HfTiGeSi3 (C2) by LDA => formation energy per atom -0.59 eV/atom
Rb$_3$TlCl$_4$ (I4/mmm, no. 139) by HSE06+BSE => E$_B$ of the lowest-lying direct exciton 1.060 eV, energy of the first bright exciton 3.724 eV, refractive index n at 589 nm with electron-hole interaction 1.910
ordered Mg$_{0.5}$Zn$_{0.5}$O (Cmmm, no. 65), ε$_{biax}$ = -0.75% in the (001) plane by PBEsol => atomic volume 12.3 Å3/atom
marcasite-type NiAs$_2$ by PBEsol+DMFT => largest local d moment surviving at long times in the paramagnet 0.048 μB, maximum equal-time d-shell moment 1.030 μB, quasiparticle mass enhancement 1.107
ZrNb$_4$ (C2/m, no. 12), keeping the TiNb$_4$ lattice by r2SCAN+SOC => density of electronic states g(E) within roughly 0.2 eV on either side of the Fermi level 1.435 states/eV per atom
ordered TaAs$_{1.25}$P$_{0.75}$ (P1, no. 1) by HSE06 => calculated bandgap energy 0.00 eV
BaPtZnAl$_2$ (I4mm, no. 107) by PBEsol => density of electronic states g(E) within roughly 0.2 eV on either side of the Fermi level 0.668 states/eV per atom, G$_{Hill}$ 23.03 GPa, polycrystalline Young's modulus (Hill) 62.02 GPa, C11 99.49 GPa, C12 43.92 GPa, C13 56.19 GPa
PbSr$_3$S$_4$ (P4/mmm, no. 123) by rSCAN => calculated smallest valence-to-conduction band gap at the same k-point 1.728 eV
AgGaCl4 (I-4) by PBEsol => min. optical phonon freq. at Γ (imag. as negative) 32.44 cm-1, average ε$_∞$ 3.001, directionally averaged long-wavelength refractive index 1.732, extraordinary minus ordinary refractive index 0.039
Cu$_2$Sn (Fm$\bar{3}$m, no. 225) by r2SCAN => min. optical phonon freq. at Γ (imag. as negative) 119.2 cm-1
Ca$_3$HfZr$_2$Bi$_6$ (C2/m, no. 12) by PET-OMAD-S (machine-learned potential) => G$_{Hill}$ 25.96 GPa, polycrystalline Young's modulus (Hill) 67.08 GPa, maximum zone-centre vibrational frequency of the computational cell 178.0 cm-1, mixing energy relative to CaZrBi$_2$ and CaHfBi$_2$ in the R$\bar{3}$m structure 0.012 meV per atom, Poisson's ratio from the Hill-averaged bulk and shear moduli 0.292, polycrystalline longitudinal elastic wave velocity v$_l$ 3.260 km/s
BaClBr (R$\bar{3}$m, no. 166) by optB88-vdW => calculated bandgap energy 5.10 eV
BaSr$_2$Mg (Fm$\bar{3}$m, no. 225) by HSE06 => min. optical phonon freq. at Γ (imag. as negative) 79.38 cm-1
Cu$_2$HgSiS$_2$Se$_2$ (Fmm2, no. 42) by PBEsol => atomic volume 20.4 Å3/atom
Zn4S2SeTe (Pm) by PET-MAD-S 1.6+D3(BJ) (machine-learned potential) => min. optical phonon freq. at Γ (imag. as negative) 50.79 cm-1
InAl$_4$P$_2$Sb$_3$ (R3m, no. 160), external pressure of 4 GPa by r2SCAN => calculated smallest valence-to-conduction band gap at the same k-point 0.838 eV
Li$_2$ZnGeTe$_4$ (I$\bar{4}$, no. 82) by PBEsol (remark: without LO-TO splitting) => highest phonon wavenumber at q = 0 (without LO–TO splitting) 345 cm-1
V8Pd (I4/mmm), at 1.5 GPa by r2SCAN => dilatation ΔV/V -0.743 %
EuFeGe$_3$ (I4mm, no. 107) by PBEsol => min. optical phonon freq. at Γ (imag. as negative) 94.59 cm-1
ordered Zr$_{0.5}$Hf$_{0.5}$Ga$_3$ (P4/mmm, no. 123) by r2SCAN => calculated bandgap energy 0.00 eV
TiCoAl (I4mm, no. 107) by r2SCAN+rVV10 => atomic volume 13.3 Å3/atom
Li$_3$Nb$_2$BiO$_9$ (P$\bar{3}$m1, no. 164) by r2SCAN => formation energy per atom -2.11 eV/atom
Al$_6$TeO$_{12}$ (R$\bar{3}$, no. 148) by PBEsol (remark: doubtful) => effective mass of electrons 0.53 m₀
Ca$_2$SnTe$_3$ (Immm, no. 71), +1% uniaxial deformation along [010] by r2SCAN (remark: without LO-TO splitting) => highest phonon wavenumber at q = 0 (without LO–TO splitting) 178 cm-1
CIN (R3m, no. 160) by LDA (remark: without LO-TO splitting) => highest phonon wavenumber at q = 0 (without LO–TO splitting) 2199 cm-1 [lab value: highest zone-centre phonon 2172 cm⁻¹ (78 K, Raman)]
MgLa$_2$ZrO$_6$ (C2/m, no. 12) by MS1 => calculated smallest valence-to-conduction band gap at the same k-point 4.782 eV
ZrPd$_2$In (P6$_3$/mmc, no. 194) by GAM => atomic volume 19.5 Å3/atom
TaRhAgCu (F$\bar{4}$3m, no. 216) by HSE06 => formation energy per atom 0.07 eV/atom
AgInSe2 (R-3m), +0.75% uniaxial strain along [1-100] by HSEsol => atomic volume 21.9 Å3/atom [lab value: unstrained AgInSe2 (I-42d): volume 27.00 Å³/atom (diffraction)]
Ba$_3$Lu$_4$O$_9$ (R32, no. 155) by r2SCAN+D3(BJ) => average ε$_∞$ 4.023, directionally averaged long-wavelength refractive index 2.006, extraordinary minus ordinary refractive index 0.043
AlIn$_2$N$_3$ (Imm2, no. 44) by PBEsol => v$_t$ (polycrystal) 3.404 km/s, Debye temperature Θ$_D$ from the average sound velocity 474.2 K
CsK$_2$Rb$_2$F$_5$ (C2/m, no. 12) by r2SCAN (remark: without LO-TO splitting) => highest phonon wavenumber at q = 0 (without LO–TO splitting) 248 cm-1